Simulation summary

Hf3Si2 (P4/mbm) by revPBE → lattice parameter a 7.062 angstrom, c 3.690 angstrom [experimental value: a = 7, c = 3.671 Å (U3Si2 type)]
Ti3GeC2 (P63/mmc) by r2SCAN-L → atomic volume 12.3 Å3/atom
7M-Ca2Ta2O7 by revPBE+D3 (remark: of the electrons alone, at long wavelengths) → index of refraction 2.15, optical anisotropy Δn 0.0157
brannerite-type MgV2O6 by AM05 (remark: it relaxed far from the starting structure) → atomic volume 13.5 Å3/atom [experimental value: volume 11.28 Å³/atom (diffraction)]
TiBr4 (Pa-3) by r2SCANh → calculated band gap 3.82 eV
zinc-blende CuI, geometry: r2SCAN-rVV10 by r2SCAN+rVV10 with independent particles and HSE06's gap → electronic contribution to the dielectric constant 5.32 [experimental value: electronic permittivity 5.5 (optical dielectric constant)]
HgIn2Te4 (I-42m) by PBEsol, Reuss's bound at 300 K, on the crystal relaxed again in that → bulk modulus K 26 GPa [experimental value: bulk modulus 29.9 GPa (defect stannite, single crystal, 77 K, ultrasonic)]
Ag7PbP3S12 (P2_1/c) by r2SCAN0 (remark: it relaxed far from the starting structure) → lattice parameter a 10.866 angstrom, cell parameter along the b axis 10.039 angstrom, c 21.399 angstrom, unit cell parameter beta 118.85 deg
GaN, structure from r2SCAN relaxation by G0W0 from PBE → calculated band gap 3.27 eV [experimental value: band gap 3.4 eV (wurtzite, optical)]
ThSi (Pnma) by rev-vdW-DF2 → E_form -0.69 eV atom⁻¹ [experimental value: formation enthalpy -126 kJ/mol, or -0.653 eV/atom (298 K)]
DyCuGe (P6_3mc) by SCAN → lattice parameter a 4.188 angstrom, c 7.194 angstrom [experimental value: a = 4.231, c = 7.179 Å (polycrystal, 300 K, powder XRD)]
rhombohedral BiFeO3 by r2SCAN meta-GGA → G_iso 36.7 GPa, polycrystalline elastic modulus E 99.1 GPa, isotropic Poisson ratio ν 0.349, C11 223 GPa, C12 120 GPa, C13 47.4 GPa [experimental value: C11 215 GPa (by acoustic pump-probe spectroscopy, on a single crystal)]
rock-salt CaTe by SCAN → calculated band gap 1.94 eV [experimental value: optical gap 4.1 eV]
α-YAl3 by DFT (PBEsol) → atomic volume 19.2 Å3/atom
PbVO3Cl (Pnma) by SCAN → E_form -2.07 eV atom⁻¹
Ba2V4Te3O18 (C2/c) by revPBE (remark: it relaxed far from the starting structure) → lattice parameter a 21.099 angstrom, cell parameter along the b axis 6.022 angstrom, c 15.311 angstrom, unit cell parameter beta 100.48 deg
LuNi2B2C (I4/mmm) by BLYP → C33 282 GPa, C44 50.5 GPa, C66 117 GPa [experimental value: C33 306.8 GPa (77 K, ultrasonic phase method), C44 59.7 GPa (77 K, ultrasonic phase method), C66 157.1 GPa (77 K, ultrasonic phase method)]
YAu2 (I4/mmm) by DFT (PBE) → E_form -0.88 eV atom⁻¹ [experimental value: formation enthalpy -0.8768 eV/atom (high-temperature direct synthesis calorimetry)]
hcp Zr by optB88-vdW → lattice parameter a 3.216 angstrom, c 5.156 angstrom [experimental value: a = 3.233, c = 5.147 Å (α, hcp, 298 K)]
zinc-blende CuF by r2SCAN meta-GGA → crystal cohesive energy 3.30 eV atom⁻¹
CsCl-type CsI (Pm-3m) by r2SCANh → G_iso 7.25 GPa, polycrystalline elastic modulus E 18.0 GPa, isotropic Poisson ratio ν 0.244, C11 23.8 GPa, C12 5.7 GPa, C13 5.7 GPa [experimental value: shear modulus 7.4 GPa (298 K, Hill average of single-crystal elastic constants, ultrasonic), Young's modulus 18 GPa, Poisson's ratio 0.255 (CsCl type, 286 K, Hill average of single-crystal elastic constants, ultrasonic pulse), C11 24.5 GPa (CsCl type, single crystal, 298 K), C12 6.61 GPa (CsCl type, single crystal, 298 K, adiabatic)]
GdCd4O(BO3)3 (Cm) by revPBE+D3 → calculated Eg^dir 2.26 eV
WAl4 (Cm) by BLYP → E_form -0.21 eV atom⁻¹
ZnBr2 (I4_1/acd) by revPBE+D3 → E_form -0.82 eV atom⁻¹ [experimental value: formation enthalpy -77 kcal/mol (298 K)]
Mn2ZnAs2 (P-3m1) by vdW-DF3-opt2 → lattice parameter a 3.894 angstrom, c 6.633 angstrom [experimental value: a = 4.099, c = 6.572 Å (diffraction)]
OsO4 (C2/c) by PBE0 → E_form -0.81 eV atom⁻¹ [experimental value: formation enthalpy -394.1 kJ/mol (yellow, 298 K)]
La5Ge3 (P6_3/mcm) by r2SCAN meta-GGA → net magnetic moment μ 0.17 μB/atom
D023 HfAl3 by DFT (PBE) → lattice parameter a 3.999 angstrom, c 17.199 angstrom [experimental value: a = 3.89 Å (TiAl3 type (DO22), high-temperature form)]
RTP (RbTiO(PO4)) by B3LYP → E_form -2.83 eV atom⁻¹
NaI (Fm-3m) by SCAN → E_form -1.45 eV atom⁻¹ [experimental value: formation enthalpy -288 kJ/mol (298 K)]
Cs4Ge(P2Se6)2 (Pca2_1) by rVV10 → atomic volume 32.0 Å3/atom [experimental value: volume 32.01 Å³/atom (293 K, diffraction)]
B2 YMg (Pm-3m) by revPBE+D3 → G_iso 23.0 GPa, polycrystalline elastic modulus E 58.3 GPa, isotropic Poisson ratio ν 0.269, C11 53.6 GPa, C12 36.2 GPa, C13 36.2 GPa [experimental value: shear modulus 26.8 GPa (Voigt average from measured stiffnesses), C11 53.3 GPa, C12 36.4 GPa]